{"formula": "CsBr", "sg": "Fm-3m", "case": "on the lattice of CsCl", "lab value": "unstrained CsBr (Pm-3m): band gap 7.3 eV", "xc": "HSE06@PBE", "calculated smallest direct gap [eV]": 5.907}
{"formula": "AgIn₃", "sg": "P3̄m1, trigonal", "xc": "DFT-PBEsol", "resistivity times mean free path, ρλ (in the basal plane) [10⁻¹⁶ Ω m²]": 8.218, "resistivity times mean free path, ρλ (along c) [10⁻¹⁶ Ω m²]": 8.728}
{"formula": "hcp Re", "case": "+2.4% biaxial (0001) strain at constant perpendicular cell length", "xc": "DFT-PBEsol", "mean distance to the nearest neighbour [Å]": 2.753, "shortest distance from Re to its first shell of neighbours [Å]": 2.753, "longest distance from Re to its first shell of neighbours [Å]": 2.817}
{"formula": "HfCu2Al", "sg": "Fm-3m", "case": "on the lattice of TiCu2Al", "xc": "DFT-PBEsol", "density of states within about 0.2 eV of the Fermi level [states/eV per atom]": 0.280, "mean Fermi velocity [10⁵ m/s]": 7.944, "shear modulus (Hill average) [GPa]": 74.13, "Young's modulus (Hill average) [GPa]": 199.3, "elastic constant C11 [GPa]": 271.2, "elastic constant C12 [GPa]": 183.6}
{"formula": "rock-salt HfN", "sg": "Fm-3m", "lab value": "volume 11.53 Å³/atom (diffraction)", "xc": "DFT-PBE", "volume [Å³/atom]": 11.7}
{"formula": "ScGaN₂", "sg": "P3m1, trigonal", "case": "10 GPa", "xc": "DFT-HSE06", "calculated band gap [eV]": 3.73}
{"formula": "Rb₃AgBr₄", "sg": "Pm3̄m, cubic", "xc": "DFT-PBEsol", "remark": "doubtful", "hole mass (harmonic mean over directions) [m_e]": 0.988}
{"formula": "HfWN", "sg": "P3m1, trigonal", "xc": "SevenNet-0 (machine-learned potential)", "volume [Å³/atom]": 13.7}
{"formula": "Nb3Sb", "sg": "Pm-3n", "case": "-3.6% uniaxial strain along [001], other dimensions held", "xc": "DFT-PBEsol", "energy relative to the unstrained cell [meV/atom]": 26.47, "uniaxial stress, positive in tension [GPa]": -13.93}
{"formula": "α-Ti", "lab value": "volume 17.66 Å³/atom (diffraction)", "xc": "SevenNet-l3i5 (machine-learned potential)", "volume [Å³/atom]": 17.4}
{"formula": "MgZn2S2Se", "sg": "I-4m2", "xc": "PET-OMat-S (machine-learned potential)", "lowest optical phonon at the zone centre (negative if imaginary) [cm⁻¹]": 70.82, "mean lattice thermal conductivity at 300 K [W/(m K)]": 11.18, "lattice thermal conductivity across the c axis at 300 K [W/(m K)]": 12.38, "mean lattice thermal conductivity at 300 K with a single isotope of each element [W/(m K)]": 11.54}
{"formula": "Na2Te", "sg": "Fm-3m", "case": "+1.6% uniaxial strain along [110]", "xc": "DFT-PBEsol", "longitudinal speed of sound in a polycrystal [km/s]": 3.426, "transverse speed of sound in a polycrystal [km/s]": 1.959, "elastic Debye temperature [K]": 204.3}